Calculated properties

Task: estimate the PBE result for ZrTi2TaVN5 (Imm2).
Answer: lattice parameter a 3.074 Å, unit-cell edge length b 4.357 Å, lattice parameter c 15.34 Å, density 7.902 g/cm³, mean nearest-neighbour (NN) spacing 2.141 Å and shortest Ta–neighbor distance in the first coordination shell 2.156 Å

Q: What does LAK give for TiMoN2 (P3m1)?
A: The density of electronic states g(E) within roughly 0.2 eV on either side of the Fermi level is 0.379 states/eV per atom and the mean carrier speed at the Fermi energy is 2.438 10⁵ m/s.

Q: What does PBE give for Li4ScNbN4 (P2/m) (under uniaxial strain of -2% in the [100] direction)?
A: The hole effective mass m_h* harmonically averaged over directions is 0.468 m₀.

Task: estimate the PET-MAD-S 1.6 (machine-learned potential) result for Ta2Nb5VN8 (P3m1).
Answer: atomic volume 12.7 Å³/atom

Q: What does MACE-MPA-0 (machine-learned potential) give for Ta2ZrSi6 (C222)?
A: The VRH shear modulus G is 128.2 GPa and the Young's modulus E in the Hill approximation is 319.2 GPa.

Q: What does AM05 give for Cd2AgAl (F-43m) (remark: doubtful)?
A: The mean carrier speed at the Fermi energy is 12.34 10⁵ m/s.

Q: What does PET-OMAD-S+D3(BJ) (machine-learned potential) give for ordered Ba2Zr0.5Ti0.5SnO6 (I4/mmm) ((100)-plane biaxial strain: +2%)?
A: The atomic volume is 13.9 Å³/atom.

Task: estimate the PBEsol result for ordered PtNiGe0.5Si1.5 (Pm) ((100)-plane biaxial strain: +1.6%).
Answer: atomic volume 14.1 Å³/atom

Task: estimate the PBE result for NbZrCN (P4/mmm) (external pressure of 16 GPa).
Answer: DOS at E_F 0.326 states/eV per atom and mean carrier speed at the Fermi energy 8.369 10⁵ m/s

Task: estimate the PET-OMAD-S (machine-learned potential) result for Ta2WN3 (P-62m).
Answer: atomic volume 11.1 Å³/atom

Q: What does PBEsol give for IrNi3Ge2Si2 (Pm)?
A: The shortest Ge–neighbor distance in the first coordination shell is 2.354 Å and the first-shell Ge bond distance (max.) is 2.783 Å.

Q: What does PBEsol give for ordered In0.5Ga0.25Al0.25N (I-4) ((001)-plane biaxial strain: +3%)?
A: The elastic strain energy is 12.60 meV atom⁻¹ and the average in-plane stress (tensile positive) is 5.083 GPa.

Task: estimate the LDA result for PbZrO3 (Pm-3m) (at 5 GPa).
Answer: lattice parameter a 4.073 Å, density 8.512 g/cm³, mean nearest-neighbour (NN) spacing 2.205 Å and average of the 6 shortest interatomic distances from the Zr site 2.037 Å
In experiments on PbZrO3 (cubic perovskite, Pm-3m) at ambient pressure, the density is 7.9826 g/cm³ (520 K, X-ray density from lattice constant). In experiments on PbZrO3 (cubic perovskite, paraelectric, Pm-3m) at ambient pressure, a = 4.16 Å (523 K).

Q: What does MACE-MPA-0+D3(BJ) (machine-learned potential) give for CuSbPBr (P3m1)?
A: The atomic volume is 21.1 Å³/atom.

Task: estimate the MACE-MPA-0 (machine-learned potential) result for Pd3AgCuIn (P3m1).
Answer: C11 192.3 GPa, C12 100.1 GPa, C13 72.50 GPa, C33 219.0 GPa and C44 21.62 GPa

Q: What does PBEsol give for R-phase bismuth ferrite ((0001)-plane biaxial strain: +3%)?
A: The lattice parameter a is 5.711 Å, the lattice parameter c is 13.32 Å, the density is 8.283 g/cm³, the mean nearest-neighbour (NN) spacing is 2.026 Å, the shortest Bi–neighbor distance in the first coordination shell is 2.295 Å and the first-shell Bi bond distance (max.) is 2.507 Å.
When unstrained BiFeO3 (R3c) is measured, the density is 8.39 g/cm³ (polycrystal, X-ray). When unstrained BiFeO3 (rhombohedrally distorted perovskite, R3c) is measured, a = 3.965 Å (300 K).

Q: What does GFN1-xTB (tight binding) give for AlB5N6 (P-62m) (under uniaxial strain of -4.5% in the [1-100] direction)?
A: The elastic strain energy is 37.90 meV atom⁻¹ and the uniaxial tensile stress (negative in compression) is -26.59 GPa.

Task: estimate the MACE-MPA-0 (machine-learned potential) result for WTaCSi (R3m).
Answer: lowest Γ-point phonon frequency excluding acoustic modes (imaginary reported as negative) 89.56 1/cm

Q: What does HSE03 give for YIn2AlN4 (I4/mmm) (at 2 GPa)?
A: The theoretical band gap is 0.94 eV.

Task: estimate the PBE0@PBE result for ordered Ga0.5Al1.5O3 (R3).
Answer: theoretical band gap 7.41 eV
Experimentally, Ga0.5Al1.5O3 (alloy, R-3c) has a band gap of 7.88 eV (film, XPS energy-loss onset).

Q: What does r2SCAN give for InAlNSb (P3m1) (remark: doubtful)?
A: The mean carrier speed at the Fermi energy is 4.559 10⁵ m/s.

Q: What does PBE give for Cs2CuInI6 (Fm-3m) (external pressure of 1 GPa)?
A: The theoretical band gap is 0.00 eV.

Task: estimate the PET-OMat-S (machine-learned potential) result for Ta2MoCo9 (R-3m) (under uniaxial strain of -1.6% in the [0001] direction).
Answer: elastic strain energy 3.492 meV atom⁻¹ and uniaxial tensile stress (negative in compression) -5.974 GPa

Q: What does PBE+D3(BJ) give for CuC5N3H4S (P21) (at 2 GPa) (remark: doubtful)?
A: The conduction-band effective mass is 3.76 m₀.